Calculated properties

stishovite (SiO2) (P42/mnm) by HSE06@PBE -> calculated energy gap 7.70 eV; vs experiment: optical gap 8.75 eV (single crystal, 290 K, optical absorption threshold)